First-principles data

Q: What does r²SCAN give for Na3HTe in P6_3/mmc, No. 194?
A: The volume per atom is 21.2 A^3/atom.

Task: estimate the r²SCAN result for TiNiP8 in P-31c, No. 163.
Answer: volume per atom 15.2 A^3/atom

Q: What does r²SCAN give for LuAg2ScO4 in P2/m, No. 10?
A: The volume per atom is 14.7 A^3/atom.

Task: estimate the optB86b-vdW result for In2IBr in Pmma, No. 51.
Answer: volume per atom 34.2 A^3/atom

Task: estimate the r2SCAN+rVV10 result for Li2BaCd2Ge2 in R-3m.
Answer: volume per atom 22.4 A^3/atom

Task: estimate the r²SCAN result for BaHg2Tl2 in I4/mmm, No. 139.
Answer: volume per atom 31.0 A^3/atom
When BaHg2Tl2 (P42/mnm) is measured, the volume is 28.95 Å³/atom (293 K, diffraction).

Q: What does vdW-DF3-opt2 give for SnTe in Pnma?
A: The volume per atom is 31.8 A^3/atom.
In experiments on SnTe (Fm-3m), the volume is 31.45 Å³/atom (diffraction).

Task: estimate the r2SCAN+rVV10 result for La2SiBr2 in P2_1/m, No. 11.
Answer: volume per atom 28.7 A^3/atom

Q: What does r2SCAN+rVV10 give for Hg2GaTe3I in P1, No. 1?
A: The volume per atom is 34.2 A^3/atom.

Task: estimate the r2SCAN+D4 result for Cd3Br2F4 in R-3m, No. 166.
Answer: volume per atom 18.2 A^3/atom

Q: What does r2SCAN+rVV10 give for 1T-NbTe2?
A: The volume per atom is 27.2 A^3/atom.
As measured, NbTe2 (C2/m) has a volume of 26.20 Å³/atom (diffraction).

Task: estimate the r²SCAN result for AuSiAs in Cmc2_1, No. 36.
Answer: volume per atom 23.1 A^3/atom

Task: estimate the PBEsol result for ferroelectric LiTaO3 in R3c.
Answer: volume per atom 10.5 A^3/atom
As measured, LiTaO3 (R3c) has a volume of 10.56 Å³/atom (diffraction).

Q: What does r²SCAN give for YbCu2P2 in I4/mmm, No. 139?
A: The volume per atom is 15.2 A^3/atom.

Task: estimate the r2SCAN+rVV10 result for CsYTe2 in R-3m, No. 166.
Answer: volume per atom 38.9 A^3/atom

Task: estimate the HSE06 result for LaPS in Pnma, No. 62.
Answer: volume per atom 22.5 A^3/atom

Q: What does r²SCAN give for IrAs2 in Pa-3, No. 205?
A: The volume per atom is 17.7 A^3/atom.
Measurements on IrAs2 (P21/c) find a volume of 17.34 Å³/atom (diffraction).

Q: What does r2SCAN+rVV10 give for SnICl in Pnma, No. 62?
A: The volume per atom is 31.6 A^3/atom.

Q: What does optB86b-vdW give for L-SbOF in Pnma?
A: The volume per atom is 17.1 A^3/atom.
As measured, it has a volume of 16.62 Å³/atom (diffraction).

Task: estimate the PBEsol result for TlAuO2 in I-42d, No. 122.
Answer: volume per atom 15.2 A^3/atom

Task: estimate the r²SCAN result for NbRhGe in Pnma, No. 62.
Answer: volume per atom 15.4 A^3/atom

Q: What does r²SCAN give for GdCo12B6 in R-3m, No. 166?
A: The volume per atom is 9.8 A^3/atom.

Task: estimate the r2SCAN+rVV10 result for KLiMgS2 in I-4m2.
Answer: volume per atom 21.8 A^3/atom

Q: What does HSE06 give for ZnSnGeO5 in C2/c, No. 15?
A: The volume per atom is 13.0 A^3/atom.

Task: estimate the r²SCAN result for antiperovskite Ni3ZnN.
Answer: volume per atom 10.3 A^3/atom

Q: What does r²SCAN give for ScH3 in Fm-3m, No. 225?
A: The volume per atom is 6.7 A^3/atom.

Q: What does r2SCAN+rVV10 give for HgSn2 in I4/mmm, No. 139?
A: The volume per atom is 26.4 A^3/atom.

Task: estimate the r²SCAN result for BaSrPt in Pnma, No. 62 (without spin polarization).
Answer: volume per atom 38.1 A^3/atom

Task: estimate the r2SCAN+rVV10 result for AgAlCl4 in Pc, No. 7.
Answer: volume per atom 26.1 A^3/atom

Q: What does r²SCAN give for KCuThS3 in Cmcm, No. 63?
A: The volume per atom is 25.1 A^3/atom.

Task: estimate the r²SCAN result for Zr6PtBi2 in P-62m.
Answer: volume per atom 22.8 A^3/atom

Q: What does r²SCAN give for BaCo2Ge2O7 in C2/c, No. 15?
A: The volume per atom is 14.0 A^3/atom.